DFT results

* tetragonal RuO2 (ruthenium oxide) (space group P4_2/mnm, tetragonal): PBEsol volume per atom 10 Å^3/atom [experimental value: volume 10.46 Å³/atom (diffraction)]
* monoclinic SrAl2O4 (strontium aluminum oxide) (space group C2, monoclinic): SevenNet-0+D3(BJ) (machine-learned potential) volume per atom 14 Å^3/atom [experimental value: SrAl2O4 (P21): volume 13.71 Å³/atom (diffraction)]
* YAu8Al2 (space group C2/m): r²SCAN volume per atom 18 Å^3/atom
* tetragonal TiCuGeSi (space group P4/nmm, tetragonal): PBEsol volume per atom 14 Å^3/atom